Computed values

When Cu₄SnSiO₈ (P2/m) ((001) plane strained biaxially by +1.5%) is calculated with PET-OMat-S (machine-learned potential), the atomic volume is 10.7 Å³ per atom.
Experimentally, NiWO4 (P2/c) has a volume of 10.65 Å³/atom (diffraction). When monoclinic nickel tungstate (AFM stacking of FM (001) layers) is calculated with GGA-PBE, the atomic volume is 10.9 Å³ per atom.
When CsScBr₂Cl (P4/mmm) is calculated with rev-vdW-DF2, the atomic volume is 29.9 Å³ per atom.
When TaNbS5 (I4mm) is calculated with GGA-PBE, the atomic volume is 34.5 Å³ per atom.
We ran GGA-PBE on AuFeV₂O₇ (C2) ((001) plane strained biaxially by +0.5%) and found that its atomic volume is 13.4 Å³ per atom.
We ran GFN1-xTB (tight binding) on InGa₂ScN₄ (P-42m) (-1% axial strain in the [100] direction) and found that its atomic volume is 11.9 Å³ per atom.
We ran GGA-PBE on Li₂ZrMoO₆ (R3) (pressurized to 5 GPa) and found that its atomic volume is 10.6 Å³ per atom.
Measurements on PtSi (Pnma) find a volume of 14.95 Å³/atom (diffraction). We ran r²SCAN on orthorhombic platinum silicide (Pnma) and found that its atomic volume is 15.1 Å³ per atom.
We ran rVV10 on Ir₃Pt (Pm-3m) and found that its atomic volume is 15.3 Å³ per atom.
In experiments on unstrained Ti3Ir (Pm-3n), the volume is 15.71 Å³/atom (diffraction). We ran GGA-PBE on A15 Ti₃Ir (-1.6% axial strain in the [111] direction) and found that its atomic volume is 15.8 Å³ per atom.
When ordered Ge₀.₆Si₀.₄ (R3m) ((100) plane strained biaxially by +1.5%) is calculated with SevenNet-l3i5 (machine-learned potential), the atomic volume is 22.7 Å³ per atom.
When BaSrAsCl (P4/mmm) is calculated with r²SCAN, the atomic volume is 33.0 Å³ per atom.
As measured, unstrained CaMgSi (Pnma) has a volume of 22.68 Å³/atom (100 K, diffraction). We ran PET-MAD-S 1.6 (machine-learned potential) on CaMgSi (calcium magnesium silicide) (Pnma) ((001) plane strained biaxially by -1.5%) and found that its atomic volume is 22.3 Å³ per atom.
When TiNbTa₂Si₈ (C222) is calculated with GGA-PBE, the atomic volume is 14.6 Å³ per atom.
In experiments on Cu2ZnSnSe4 (I-42m), the volume is 22.93 Å³/atom (diffraction). We ran PET-OMAD-S (machine-learned potential) on kesterite-type CZTSe and found that its atomic volume is 22.6 Å³ per atom.
We ran PET-OMAD-S (machine-learned potential) on YGa2AlN4 (Pm) and found that its atomic volume is 12.6 Å³ per atom.